First-principles data

Formula & Space group & System & Theory & Result & experimental value \\
\hline
Co28Al & I-43m & boron interstitial defect (B_i) & r2SCAN & E_b of one added B atom -0.26 eV; volume occupied by a single inserted B atom 6.0 Å³; change in total magnetization of the cell upon insertion of one B atom -1.29 μB & - \\
MgIrGe & Pnma & (101) facet & r2SCAN & energy of hydrogen adsorption with the regularized-restored SCAN (r²SCAN) functional -0.86 eV; CO adsorption energy using the regularized-restored SCAN (r²SCAN) functional -2.139 eV; r2SCAN adsorption energy of H relative to that of CO 1.28 eV & - \\
Tl4PbTe3 & I4/mcm & - & HSE06 & theoretical smallest direct band-gap energy E_g,dir 0.37 eV & band gap = 0.19 eV (tetragonal, single crystal, ellipsometry / UV-vis diffuse reflectance) \\
Cu2MgSnS4 & I-42m & - & r2SCAN & formation energy -0.74 eV atom⁻¹ & - \\
Co7NiSi16 & Fm-3m & (111) facet & r2SCAN & adsorption energy of intact H2O (r²SCAN) -0.28 eV & - \\
MgCr2F12 & P-1 & - & r²SCAN+rVV10 & mean atomic volume 11.8 Å³/atom & - \\
Hg2CdTe2S & Cmc2_1 & sodium interstitial defect (Na_i) & the study of a defect (r²SCAN+rVV10, against HSE06's band edges) & defect formation enthalpy at mid-gap E_F under the growth conditions most favourable to the defect -0.08 eV; energy to form the interstitial from its elemental reservoir at a mid-gap Fermi level -1.68 eV & - \\
Ag2CdSiS4 & I-42m & - & an optimally tuned hybrid (PBE-based, with a spin-orbit correction) & theoretical E_g,dir − E_g,fund (OT hybrid functional) 0.14 eV & - \\
ZrCu6Si2 & P4/mmm & (113) facet & RPBE & γ_surf 1.22 J m-2 & - \\
ferruccite (sodium borofluoride) & Cmcm & neutral boron vacancy defect (Vac_B), B-rich & r²SCAN+rVV10 & defect formation energy 14.12 eV & - \\
Mn12Ge5 & I4/m & - & r2SCAN & formation energy -0.10 eV atom⁻¹ & - \\
ScHf4N5 & R-3m & hydrogen interstitial defect (H_i) & r2SCAN & E_b of one added H atom -1.44 eV; volume occupied by a single inserted H atom 3.3 Å³; change in total magnetization of the cell upon insertion of one H atom 0.00 μB & - \\
Mg2HgSe3 & P-4m2 & - & r²SCAN+rVV10 & formation energy -1.04 eV atom⁻¹ & - \\
ZrTe2Br2 & C2/m & - & HSE06+D3 & theoretical smallest direct band-gap energy E_g,dir 0.52 eV; bandgap calculated with spin–orbit coupling (SOC) 0.38 eV; mass density 5.86 g/cc; decomposition energy (negative if stable) 43 meV atom⁻¹ & - \\
Y3ZnN & Pm-3m & (100) facet & the study of adsorption in HSE06 (starting from r²SCAN's structures) & E_ad of H using HSE06 -0.87 eV & - \\
Ba3AlO & Pm-3m & - & r2SCAN & maximum local magnetic moment 0.33 μB; saturation magnetization 0.05 T; spin polarization ratio at the Fermi energy (absolute value) 42 %; energy by which FM order is favored over the best competing order 18 meV per magnetic atom & - \\
MgCdZn2Te4 & I-4 & - & r2SCAN & shear modulus 18 GPa; Young's modulus (Y) 48 GPa & - \\
Sn8Ge15VO48 & P1 & - & r2SCAN & shear modulus 49 GPa; Young's modulus (Y) 122 GPa & - \\
ScZr4N4 & I4/m & neutral nitrogen vacancy defect (Vac_N), N-rich & r2SCAN & defect formation energy 3.93 eV & - \\
RbK3(TeO3)2 & P-3 & - & r2SCAN & electron polaron level below the CBM 1.60 eV; energy gain on self-trapping of an excess electron 0.57 eV; E_CBM − E_level for an electron self-trapped on tellurium 1.60 eV & - \\
Sc3As2S & Immm & (010) surface & r2SCAN & γ_surf 0.70 J m-2 & - \\
kagome-staircase nickel orthovanadate & - & neutral oxygen vacancy defect (Va_O) & r²SCAN+U & net magnetic moment of the vacancy supercell relative to the pristine supercell 0.00 μB & - \\
ZrNiGa & P-62m & - & r²SCAN+rVV10 & mass density 7.89 g/cc; decomposition energy (negative if stable) -48 meV atom⁻¹; cohesive energy per atom 5.34 eV atom⁻¹; electronic density of states at the Fermi level N(E_F) 0.29 per eV per atom & - \\
2H-tantalum disulphide & P6_3/mmc & - & r²SCAN+D4 & shear modulus 30 GPa; Young's modulus (Y) 75 GPa & - \\